DFT results

Within r²SCAN+D4, rhombohedral Ba4As2HBr (#166) (-1.5% (0001) biaxial strain) (remark: without LO-TO splitting) is found to have a highest zone-center phonon of 667 cm⁻¹. tetragonal Mg2Zr2Hg (#139) was studied in HSE12, where its lowest optical phonon at the zone centre (negative if imaginary) equals 88.86 cm⁻¹. Within GW (G0W0 from HSE06), RbCdTlCl6 (P312) (on the lattice of CsCdTlCl6) is found to have a calculated band gap of 5.3 eV. orthorhombic GaAl2P2N (#44) was studied in PBEsol, where its electron effective mass equals 0.21 electron masses. orthorhombic Al2Ga2SbAs3 (#25) (-0.75% (001) biaxial strain) was studied in PBEsol, where its lowest optical phonon at the zone centre (negative if imaginary) equals 52.57 cm⁻¹. tetragonal Mg8Ir2MnCu (#89) was studied in HSE06 (remark: not the ground state), where its formation energy equals -0.2 eV per atom. orthorhombic SO2 (#40) was studied in PBEsol, where its lowest optical phonon at the zone centre (negative if imaginary) equals -83.86 cm⁻¹, its mean electronic relative permittivity equals 3.035 and its long-wavelength refractive index (mean over directions) equals 1.742. As measured, SO2 (Aea2) has a refractive index of 1.48 (film, at 670 nm, 85 K, two-angle laser interferometry). Rb2HgSe (Fm-3m) was studied in PBEsol, where its lowest optical phonon at the zone centre (negative if imaginary) equals 41.78 cm⁻¹, its mean electronic relative permittivity equals 6.417, its long-wavelength refractive index (mean over directions) equals 2.533 and its birefringence (extraordinary less ordinary index) equals 0.000. Within PET-OMAD-S+D3(BJ) (machine-learned potential), rhombohedral K4ZnSb2 (#166) (remark: without LO-TO splitting) is found to have a highest zone-center phonon of 295 cm⁻¹. Y2PtAu (P4/mmm) was studied in PET-OMat-S (machine-learned potential) (remark: without LO-TO splitting), where its highest zone-center phonon equals 180 cm⁻¹. Within r2SCAN, Pt2CuAl (P4/mmm) is found to have a volume of 14 Å³ per atom. Within PBEsol, rhombohedral LiCdTeI (#160) is found to have an elastic Debye temperature of 140.8 K. Within revTPSS, tetragonal LuRuZn2 (#139) (remark: doubtful: it includes the strain energy of another functional's geometry) is found to have a formation energy of -0.4 eV per atom. cubic Ba (#229) (-3% (001) biaxial strain) was studied in r2SCAN, where its resistivity from phonons at 300 K (in the basal plane) equals 26.69 μΩ cm, its resistivity from phonons at 300 K (along c) equals 24.94 μΩ cm, its electron-phonon coupling constant λ equals 0.236 and its electrons' mean free path at 300 K equals 12.70 nm. Experiment gives unstrained Ba (Im-3m) a resistivity of 36 μΩ cm (293 K, electrical conductivity). trigonal Pb2CdSe2Te (#164) was studied in PBEsol, where its volume equals 28 Å³ per atom. Within PBEsol, rhombohedral CdZn4S2Te3 (#160) (-1.6% (10-10) biaxial strain) is found to have an energy relative to the unstrained cell of 4.021 meV/atom and a mean in-plane stress, positive in tension of -1.599 GPa. monoclinic Sc2S3 (#15) was studied in HISS+SOC, where its volume equals 21 Å³ per atom. CdPbAsSb (Cc) was studied in PBEsol, where its density of states within about 0.2 eV of the Fermi level equals 0.105 states/eV per atom. Within LDA, orthorhombic Al2Ir (#47) is found to have a density of states within about 0.2 eV of the Fermi level of 0.319 states/eV per atom. Within HISS, rhombohedral Ti2SiN (#160) is found to have a calculated band gap of 0.0 eV. cubic PtAg3 (#221) (uniaxial strain ∥ [001]: +2%, transverse dimensions constant) was studied in HISS (remark: without LO-TO splitting), where its highest zone-center phonon equals 167 cm⁻¹. orthorhombic InGaPSb (#25) (ε_[100] = +1.5%, uniaxial) was studied in HSE06, where its calculated band gap equals 0.6 eV. orthorhombic RbLi2Sb (#38) was studied in SevenNet-0 (machine-learned potential), where its volume equals 30 Å³ per atom. Within PBEsol, orthorhombic Cu2SnS3 (#44) (pressure: 12 GPa) is found to have a lowest optical phonon at the zone centre (negative if imaginary) of 40.87 cm⁻¹.